compound; symmetry; system; functional; remark; result; expt.
ordered Al0.75Ga0.25N; P3m1, No. 156; -; DFT-HSE06; -; "calculated largest eigenvalue gap in the neighborhood of the Fermi level 4.746 eV; calculated gap between the highest occupied and lowest unoccupied levels 4.746 eV"; Al0.75Ga0.25N (alloy, P63mc): band gap = 5.2 eV (film, doped, 295 K, photoluminescence)
GeNiSiZr2; C2/m, No. 12; -; vdW-DF3-opt2; -; electronic DOS in a window of about ±0.4 eV centered on the Fermi energy 0.545 states/eV per atom; -
ordered Cu2Zn0.5Cd0.5GeS2Te2; P1, No. 1; -; DFT-r2SCAN; -; mean atomic volume 23 Å³/atom; -
Nb2ScSi2; P4/mbm, No. 127; -; r2SCAN+D3(BJ)+SOC; -; electronic DOS in a window of about ±0.4 eV centered on the Fermi energy 0.450 states/eV per atom; -
AlO4Pt; I41md, No. 109; S incorporated on the O sublattice (S_O) (next to 2 Al and 1 Pt), 1/16 substitution; r2SCAN+D3(BJ); -; energy of substitution 3.2 eV; -
AgF2H; R-3m, No. 166; neutral H vacancy (V_H), 32-site supercell, all Δμ = 0 relative to the elemental phases; DFT-r2SCAN; -; formation enthalpy 2.2 eV; -
CaLa4Te5; I4/m, No. 87; P incorporated on the Te sublattice (P_Te) (next to 1 Ca and 5 La), 1/15 substitution; DFT (LDA); doubtful: it includes the strain energy of another functional's geometry; energy of substitution -0.2 eV; -
AlCo2Zr; Fm-3m, No. 225; Hf incorporated on the Zr sublattice (Hf_Zr), 1/8 substitution; v2-sregTM; -; "electronic DOS in a window of about ±0.4 eV centered on the Fermi energy 0.404 states/eV per atom; spin polarization ratio near the Fermi energy 82.85 %; net spin magnetic moment per cell 8.006 μB; largest on-site spin moment 0.678 μB"; -
Ir5Rh4(001); I4/mmm, No. 139; film 7.6 angstroms in thickness; HSEsol; -; vacuum work function 5.6 eV; -
Ge2PdTi2; P4/mbm, No. 127; -; DFT (LDA); -; enthalpy of formation -0.7 eV/atom; -
GaMgPd; P-62m, No. 189; -; DFT-r2SCAN; -; calculated electronic band gap 0.0 eV; -
A15 PdV3; -; Na incorporated on the vanadium sublattice (Na_V), 1/24 substitution; HISS; -; electronic DOS in a window of about ±0.4 eV centered on the Fermi energy 0.604 states/eV per atom; -